BiF5 (space group I4/m) / HSE06@PBE (remark: doubtful) / theoretical maximum gap around the Fermi energy 4.008 eV
HfCl4 (space group P-1), S substituting for Cl (2-fold site), 1 in 24 / HSE06@PBE / theoretical maximum gap around the Fermi energy 2.782 eV / theoretical energy gap between occupied and unoccupied states 2.061 eV / net magnetic moment of the simulation cell (spin only) 1 Bohr magnetons / maximum site-projected spin moment 0.415 Bohr magnetons
Na6O2BrCl (space group Fm-3m), Se substituting for Cl, 1 in 4 / r2SCAN / theoretical maximum gap around the Fermi energy 2.694 eV / theoretical energy gap between occupied and unoccupied states 0.000 eV
W2MoS6 (space group Cm), neutral S vacancy (site 5 of 6), 36-atom cell / rVV10 / theoretical maximum gap around the Fermi energy 0.481 eV / theoretical energy gap between occupied and unoccupied states 0.481 eV
kesterite-type Ag2ZnGeS4, Ga dopant on a Ge site, 1 in 4 / PBEsol / theoretical maximum gap around the Fermi energy 0.889 eV / theoretical energy gap between occupied and unoccupied states 0.000 eV; vs experimental value: undoped Ag2ZnGeS4 (tetragonal, I-42m): band gap = 2.5 eV
HfSSe (space group P2/m, #10) / PBE0@PBE / theoretical maximum gap around the Fermi energy 1.827 eV / theoretical energy gap between occupied and unoccupied states 1.827 eV
gamma-Y2Si2O7 (space group P21/c), Zr substituting for Y, 25% Zr / HSE06@PBE / theoretical maximum gap around the Fermi energy 5.335 eV / theoretical energy gap between occupied and unoccupied states 1.258 eV / net magnetic moment of the simulation cell (spin only) 1 Bohr magnetons / maximum site-projected spin moment 0.582 Bohr magnetons
potassium yttrium tetrafluoride (space group R-3m, #166) / PBEsol / theoretical maximum gap around the Fermi energy 7.006 eV / theoretical energy gap between occupied and unoccupied states 7.006 eV
BTO (space group Pm, #6), neutral Ba vacancy defect, 30-atom cell / HSE06 / theoretical maximum gap around the Fermi energy 2.350 eV / theoretical energy gap between occupied and unoccupied states 0.283 eV / net magnetic moment of the simulation cell (spin only) 2 Bohr magnetons / maximum site-projected spin moment 0.426 Bohr magnetons; vs experimental value: undoped BaTiO3 (tetragonal, P4mm): band gap = 3.2 eV (approximate)
ZrSnS3Se (space group P3m1, #156), neutral Se vacancy defect, 24-atom cell / HSE06@PBE / theoretical maximum gap around the Fermi energy 1.067 eV / theoretical energy gap between occupied and unoccupied states 1.067 eV
cubic lanthana, Lu dopant on a La site (site 2 of 2), 1 in 16 / HSE06+D3(BJ) / theoretical maximum gap around the Fermi energy 4.761 eV / theoretical energy gap between occupied and unoccupied states 4.761 eV; vs experimental value: La2O3 (C-form, Ia-3): optical gap = 5.6 eV (film, onset of strong absorption, UV absorption edge)
beta-silicon nitride, C dopant on a N site (site 1 of 2), 1 in 16 / HSE06@PBE / theoretical maximum gap around the Fermi energy 3.142 eV / theoretical energy gap between occupied and unoccupied states 1.913 eV / net magnetic moment of the simulation cell (spin only) 1 Bohr magnetons / maximum site-projected spin moment 0.226 Bohr magnetons; vs experimental value: undoped Si3N4 (amorphous): band gap = 5.0 eV (approximate value)
rutile nickel(II) fluoride, S dopant on a F site, under -0.8% of biaxial strain in the (001) plane, 1 in 16 / PBE0 / theoretical maximum gap around the Fermi energy 2.743 eV / theoretical energy gap between occupied and unoccupied states 2.743 eV / net magnetic moment of the simulation cell (spin only) 1 Bohr magnetons / maximum site-projected spin moment 1.752 Bohr magnetons; vs experimental value: undoped NiF2 (P42/mnm): band gap = 9.0 eV
Sn2Ge2SSe3 (space group Pm, #6), neutral Se vacancy defect (site 4 of 6), 32-atom cell / LDA / theoretical maximum gap around the Fermi energy 0.537 eV / theoretical energy gap between occupied and unoccupied states 0.537 eV
ordered In0.5Ga1.5O3 (space group Cm, #8), F dopant on an O site (site 6 of 6), 1 in 18 / r2SCAN / theoretical maximum gap around the Fermi energy 2.307 eV / theoretical energy gap between occupied and unoccupied states 0.000 eV; vs experimental value: In0.5Ga1.5O3 (alloy, monoclinic beta-Ga2O3 type (dominant), C2/m): band gap = 4.55 eV (film)
Mo3S4Se2, neutral antisite S on the Se sublattice (site 2 of 2) in a sheet, 27-atom cell / RPBE / theoretical maximum gap around the Fermi energy 1.718 eV / theoretical energy gap between occupied and unoccupied states 1.718 eV
KInS2 (space group R-3m, #166) / r2SCAN / theoretical maximum gap around the Fermi energy 2.382 eV / theoretical energy gap between occupied and unoccupied states 2.382 eV
InGa3Se2S2 (space group P3m1, #156), Al dopant on an In site, 1 in 4 / r2SCAN+rVV10 / theoretical maximum gap around the Fermi energy 1.473 eV / theoretical energy gap between occupied and unoccupied states 1.473 eV
GaAlPAs (space group Pmm2) / r2SCANh / theoretical maximum gap around the Fermi energy 2.034 eV / theoretical energy gap between occupied and unoccupied states 2.034 eV
sodium perrhenate (space group C2/c, #15), neutral Na vacancy defect, 24-atom cell / HSEsol / theoretical maximum gap around the Fermi energy 4.368 eV / theoretical energy gap between occupied and unoccupied states 0.000 eV / net magnetic moment of the simulation cell (spin only) 1 Bohr magnetons / maximum site-projected spin moment 0.148 Bohr magnetons
GeSi2O6 (space group C2, #5), neutral O vacancy defect (site 3 of 3), 36-atom cell / PW91 / theoretical maximum gap around the Fermi energy 4.084 eV / theoretical energy gap between occupied and unoccupied states 4.084 eV
WMoS2Te2 (space group P3m1, #156), P dopant on a Te site (next to 3 Mo), 1 in 8 / LDA / theoretical maximum gap around the Fermi energy 0.303 eV / theoretical energy gap between occupied and unoccupied states 0.000 eV
15R-zinc sulphide / LDA / theoretical maximum gap around the Fermi energy 2.086 eV / theoretical energy gap between occupied and unoccupied states 2.086 eV; vs experimental value: ZnS (phase not stated): band gap = 3.68 eV (300 K)
K2O6BrCl (space group R3m, #160), I dopant on a Cl site, 1 in 4 / r2SCAN / theoretical maximum gap around the Fermi energy 4.107 eV / theoretical energy gap between occupied and unoccupied states 4.107 eV